Computed values

Experiment gives BiSI (Pnma) a volume of 29.62 Å³/atom (diffraction). demicheleite-(I) (bismuth sulfoiodide) was studied in GGA-PBEsol, where its V/N equals 29.9 A^3/atom. Within r²SCAN, TaTi3Ge2Si6 (C2) is found to have a V/N of 14.5 A^3/atom. ordered Hf₀.₅Zr₀.₅S₂ (C2/m) was studied in PET-OMat-S+D3(BJ) (machine-learned potential), where its V/N equals 21.7 A^3/atom. Within GGA-PBE, Ga₂Al₂Sb₃As (Pm) is found to have a V/N of 28.3 A^3/atom.